compound; space group; system; experimental value; method; remark; result
Ti3Ta6MoW2; Immm; -; -; r²SCAN; -; "near-Fermi-level density of states (DOS, window half-width ≈ 0.4 eV) 1.095 states/eV per atom; maximum phonon frequency at Γ (simulation cell) 240.3 1/cm; formation energy referenced to the Immm phases of TiTa2Mo and TiTa2W 0.390 meV/atom"
Hf2InN; R-3m, rhombohedral; -; -; GGA-PBEsol; -; volume 16.4 Å³/atom
Cl6Ge2Sr; C2/m, monoclinic; -; -; rVV10; without LO-TO splitting; highest-frequency Γ mode without LO–TO splitting 229 1/cm
InAl3As3Bi; P3m1; -; -; LAK; -; E_f -0.31 eV atom⁻¹
AgCuFr2S4Ti; C222, orthorhombic; +2% uniaxial strain along [010], other dimensions held; -; r²SCAN; -; "lowest zone-center optical phonon frequency (negative if imaginary) 17.30 1/cm; mean clamped-ion dielectric constant 4.799; n_avg (long-wavelength limit, mean over directions) 2.191"
Ge2Ir3Pd3Si; P-6, hexagonal; -; -; HSE; -; near-Fermi-level density of states (DOS, window half-width ≈ 0.2 eV) 0.461 states/eV per atom
In2PbF4; I4/mmm; -; -; rVV10; -; E_f -2.13 eV atom⁻¹
antiperovskite OSnSr3; -; +1.6% uniaxial strain along [001]; -; r²SCAN; without LO-TO splitting; highest-frequency Γ mode without LO–TO splitting 256 1/cm
K3RbSe4Zn2; Cm, monoclinic; -; -; HSE; -; "maximum phonon frequency at Γ (simulation cell) 219.6 1/cm; formation energy referenced to the Ibam phases of K2ZnSe2 and Rb2ZnSe2 2.660 meV/atom"
Rh3SrZn2; P6/mmm, hexagonal; -; -; HISS; -; near-Fermi-level density of states (DOS, window half-width ≈ 0.2 eV) 0.380 states/eV per atom
Ca3Sb8Sr; Cm, monoclinic; -; -; HSE; -; formation energy referenced to the P21/m phases of SrSb2 and CaSb2 4.518 meV/atom
HfZrSnC; P63mc; -; -; GGA-PBEsol; without LO-TO splitting; highest-frequency Γ mode without LO–TO splitting 586 1/cm
I6InNa3; R-3, rhombohedral; -; -; PET-OMAD-S (machine-learned potential); -; "C44 5.75 GPa; maximum phonon frequency at Γ (simulation cell) 146.1 1/cm; polycrystalline Poisson's ratio ν (Hill average) 0.340; polycrystalline P-wave velocity 2.093 km/s; S-wave velocity of the polycrystalline material 1.030 km/s; θ_D^el 103.0 K"
GeSi2Sn2; R3m, rhombohedral; -; -; HSE; -; volume 26.2 Å³/atom
BaMnSi; P4/nmm, tetragonal; -; -; rVV10; -; volume 27.3 Å³/atom
AgAu2In2; P-3m1, trigonal; -; -; r²SCAN; -; ρ_0 × λ (∥ c) 17.62 10⁻¹⁶ Ω m²
AsGa3InP3; Amm2, orthorhombic; +0.5% uniaxial strain along [001]; -; MS-B86bl; -; σ_uniaxial (tensile > 0) 0.489 GPa
BaLa2O6Ti; C2/m, monoclinic; -; -; HSE; -; E_f -3.20 eV atom⁻¹
CdS; P42/mnm, tetragonal; -1.2% uniaxial strain along [110]; unstrained CdS (P63mc): band gap 2.42 eV; HSE; -; calculated band gap 2.01 eV
AsMn2; P4/nmm, tetragonal; -; ordered moment 3.5 μB (for Mn, neutron powder diffraction); GGA-PBEsol; -; "near-Fermi-level density of states (DOS, window half-width ≈ 0.2 eV) 0.614 states/eV per atom; spin polarization near E_F -27.31 %; largest on-site spin moment 2.874 μB"
Ga2Mg2Se3Te2; P-3m1, trigonal; -; -; LDA; -; calculated minimum direct band gap 1.291 eV
Cl6STl2; Fm-3m, cubic; -; -; LDA; -; E_f -0.77 eV atom⁻¹
Al3Cu4Mo; P4/mmm, tetragonal; on the lattice of MoRu4Al3; -; HSE; -; total magnetic moment per atom 0.20 Bohr magnetons per atom
half-Heusler BiCoZr; -; +1% uniaxial strain along [110]; -; HSE; -; calculated minimum direct band gap 2.317 eV